[DFT-r2SCAN] Ta2HfC3(0 0 1) surface (space group I4/mmm), thickness t = 6.7 Å: work function = 3.4 eV
[DFT-PBEsol] GaInO2, Cd dopant on an In site (Cd_In) in a sheet, 11.1% Cd-doped (remark: doubtful): work function = 5.4 eV
[r²SCAN+rVV10] lanthanum hexaboride(1 1 1) surface (space group Pm-3m), thickness t = 7.2 Å: work function = 4.5 eV; vs experimental value: work function = 2.8 eV (single crystal, (111) face, 300 K, field-emission retarding potential)
[DFT-PBE] CoCu3Sn4 (space group P-3m1), (10-10) surface, 10.4 Å film: work function = 4.2 eV
[r²SCAN+rVV10] CdI2-type iron dibromide (space group P-3m1), nanosheet, number of layers: 5: work function = 5.2 eV
[DFT-PBE] TiZrN2(1 1 0) surface (space group P4/mmm), thickness t = 11.1 Å: work function = 2.4 eV
[DFT-PBEsol] AlZnV2(1 1 0) surface (space group P4/mmm), thickness t = 3.7 Å: work function = 4.0 eV
[PW91] L12-ordered PtFe3(1 1 1) surface, thickness t = 4.2 Å: work function = 4.6 eV
[PBE+D3] 6R-CaSi2 (space group R-3m), (11-20) surface, 9.7 Å film: work function = 3.8 eV
[DFT (LDA)] AlCuNi(1 0 0) surface (space group Imm2), thickness t = 4.1 Å: work function = 4.2 eV
[RPBE] HfCo2Si2(1 0 0) surface (space group I4/mmm), thickness t = 5.5 Å: work function = 4.4 eV
[DFT-PBEsol] Mn2Ba2OSe2F2(1 0 0) surface (space group I4/mmm), thickness t = 8.5 Å: work function = 3.0 eV